DFT results

| compound | symmetry | case | method | remark | result | experimental value |
|---|---|---|---|---|---|---|
| CdZn2S3 | P3m1, #156 | Sb_Cd, 1 in every 4 substituted | r²SCAN | - | lattice constant a 3.879 Å; lattice constant c 9.999 Å; mean distance from the doped site to its 4 nearest neighbours 2.698 Å; change in volume per atom 1.232 % | - |
| Hf3ZrSe8 | P2/m | P substituting for Se (site 2 of 4), 1 in 16 | r2SCAN+D3(BJ) | - | calculated widest gap near the Fermi level 0.570 eV; calculated gap between filled and empty levels 0.000 eV | - |
| ZrS2 | - | neutral S_Zr in a sheet, 36-atom simulation cell | r²SCAN | - | calculated widest gap near the Fermi level 1.612 eV; calculated gap between filled and empty levels 1.612 eV | - |
| alpha-PbF2 | Pnma | (010) surface, 7.7 Å film | r²SCAN | - | mean distance to the nearest neighbour 2.339 Å; distance between the film's outermost nuclei 6.130 Å; shortest distance between two atoms 2.274 Å | - |
| Al3Zn (111) surface | Pm-3m, #221 | slab thickness = 7.0 Å | PBEsol | doubtful | density of states within about 0.2 eV of the Fermi level 0.432 states/eV per atom | - |
| P | - | free-standing 2D crystal | r2SCAN+rVV10 | - | calculated widest gap near the Fermi level 2.147 eV; calculated gap between filled and empty levels 2.147 eV | - |
| Ga2Al2Sb3As | Fmm2 | - | PBE | - | energy of formation -0.21 eV/atom | - |
| YAgW2O8 | C2/m | - | r²SCAN | doubtful: it includes the strain energy of another functional's geometry | energy of formation -2.48 eV/atom | - |
| CaMgSnPBr3 | Pmmm, #47 | - | SCAN | - | density of states within about 0.4 eV of the Fermi level 0.093 states/eV per atom | - |
| SnGe3 (001) surface | C2/m, #12 | 14.3 Å film with H-terminated surfaces | r²SCAN | - | ionization energy 4.21 eV | - |
| Ti2HfCN2 | P3m1 | neutral N-on-C antisite, 24-atom cell | LDA | - | density of states within about 0.4 eV of the Fermi level 0.361 states/eV per atom | - |
| Sb2SSeTe | R3m, #160 | free-standing 2D crystal, 1-layer-thick film | HSE06@PBE | - | calculated band gap 1.26 eV | - |
| AlBN2 (11-20) surface | P3m1, #156 | slab thickness = 8.6 Å | PET-MAD-S 1.6+D3(BJ) (machine-learned potential) | - | surface energy 1.27 J/m2 | - |
| TiTaSi2 (100) surface | Immm, #71 | slab thickness = 5.4 Å | PBE | doubtful | density of states within about 0.2 eV of the Fermi level 0.831 states/eV per atom | - |
| Ag | - | - | EAM (force field) | - | volume 17.1 Å³/atom | volume 16.87 Å³/atom (diffraction) |
| Si3GeSn2 (100) surface | I-4m2, #119 | 8.3 Å film with H-terminated surfaces | PBEsol | - | electron affinity 3.66 eV | - |